PET-OMAD-S+D3(BJ) (machine-learned potential) gives HfSeS in P3̄m1 (4 + 4 superlattice) a V/N of 21.3 Å3/atom. revPBE+D3(BJ) predicts that PbGePAs in Cm (remark: doubtful) has a V/N of 20.8 Å3/atom. MACE-MPA-0 (machine-learned potential) gives Pb₂Sn₂S₂TeSe in Pmm2 (2 + 2 superlattice) a V/N of 30.1 Å3/atom. optB88-vdW predicts that TiTaWVC₂ in Pm (1 + 1 superlattice) has a V/N of 12.5 Å3/atom. PET-MAD-S 1.6 (machine-learned potential) gives LiScSeS in P3m1 (4 + 4 superlattice) a V/N of 22.5 Å3/atom. PBEsol gives Nb2Mo3W3 in R-3m (1 + 1 superlattice) a V/N of 15.9 Å3/atom. PBEsol gives InAl3As2P2 in Amm2 (1 + 1 superlattice) a V/N of 22.8 Å3/atom. PET-OMat-S (machine-learned potential) predicts that Ta₂NbCrP₄ in Pmm2 (1 + 1 superlattice) has a V/N of 15.2 Å3/atom. PBEsol gives SnPbSi₂Ge₄ in P3m1 (2 + 2 superlattice) a V/N of 25.5 Å3/atom. In the lab, KTaO3 (Pm-3m) shows a volume of 12.69 Å³/atom (298 K, diffraction). PBEsol predicts that perovskite potassium tantalate has a V/N of 12.7 Å3/atom. GFN1-xTB (tight binding) gives InGaAsP in P-4m2 (2 + 2 superlattice) a V/N of 24.5 Å3/atom. PET-OMAD-S (machine-learned potential) gives Ti₂Zr₂SiGe in Amm2 (1 + 1 superlattice) a V/N of 17.6 Å3/atom.